Calculated properties

## MnNi6Ga (P4/mmm), -2.4% uniaxial strain along [001]
rMS-RPBEl results
magnetic moment: 0.75 μ_B/atom

## hcp Co (P63/mmc), -0.8% uniaxial strain along [1-100]
HISS results
magnetic moment: 1.97 μ_B/atom
experiment: unstrained Co (P63/mmc): saturation moment per atom = 1.72 μB (from saturation magnetisation)

## As$_{6}$C$_{6}$Mn$_{2}$Ru (No. 162)
WC results
remark: not the ground state
magnetic moment: 0.00 μ_B/atom

## Cu$_{2}$FePd (No. 119), 120° spin spiral
LDA results
magnetic moment: 0.00 μ_B/atom

## C$_{3}$Cr$_{4}$O (No. 65)
optPBE-vdW results
magnetic moment: 0.95 μ_B/atom

## CrNb2AlC3 (R3m), on the lattice of TiNb2AlC3
PBEsol results
magnetic moment: 0.15 μ_B/atom

## V2Ni3Pd3 (Fmmm), on the lattice of V2Pd3Au3
PBEsol results
magnetic moment: 0.30 μ_B/atom

## LiMnOSb (No. 51), at the lattice parameters of LiMnAsO
PBEsol results
magnetic moment: 0.00 μ_B/atom

## Hf5Mn4Cu (P4/mmm), +2.4% uniaxial strain along [110]
SOGGA results
magnetic moment: 0.00 μ_B/atom

## Zr5CrN6 (C2/m)
r2SCAN results
remark: not the ground state
magnetic moment: 0.23 μ_B/atom

## F$_{12}$MnSnTl$_{4}$ (No. 166), 8 GPa
PBEsol results
magnetic moment: 0.17 μ_B/atom

## FeB-type BMn (No. 62), ε = +1.5% along [010], all other strain components zero
r2SCAN results
magnetic moment: 1.01 μ_B/atom
experiment: unstrained BMn (orthorhombic FeB-type, Pnma): saturation moment per atom = 0.915 μB (ceramic, 5 K, SQUID magnetic hysteresis)

## Ag$_{2}$Ni (No. 12), 16 GPa
HSE06 results
remark: doubtful: the cell isn't fully relaxed
magnetic moment: 0.30 μ_B/atom

## Ca$_{2}$LiO$_{6}$Ru (No. 87)
N12 results
magnetic moment: 0.08 μ_B/atom

## TbNiC2 (No. 38)
PBEsol results
magnetic moment: 1.48 μ_B/atom

## rosiaite-type NiO$_{6}$Sb$_{2}$ (No. 162), 4.5 GPa
PBEsol results
magnetic moment: 0.22 μ_B/atom

## Ge$_{8}$H$_{24}$N$_{6}$NiO$_{4}$ (No. 2)
rVV10 results
magnetic moment: 0.05 μ_B/atom

## Hf$_{3}$MnPd$_{12}$ (No. 123)
HISS results
magnetic moment: 0.30 μ_B/atom

## O$_{6}$RuSrTe (No. 149)
r2SCAN+SOC results
magnetic moment: 0.22 μ_B/atom

## CoNi (No. 129)
PBEsol+SOC results
magnetic moment: 1.12 μ_B/atom
experiment: CoNi (Fm-3m): saturation moment per atom = 1.2 μB (extrapolated to 0 K and infinite field, magnetic induction)

## Co$_{2}$Fe$_{3}$MnPt$_{4}$ (No. 25)
SCAN+rVV10 results
magnetic moment: 1.87 μ_B/atom

## Mo2IrO6 (P-3m1), at 2.5 GPa
PBEsol results
remark: not the ground state
magnetic moment: 0.41 μ_B/atom

## CaO$_{6}$RuSb$_{2}$ (No. 146), ε = -4.5% along [0001], all other strain components zero
PBEsol results
magnetic moment: 0.20 μ_B/atom

## Fe$_{3}$Pd (No. 10)
PBEsol results
magnetic moment: 2.10 μ_B/atom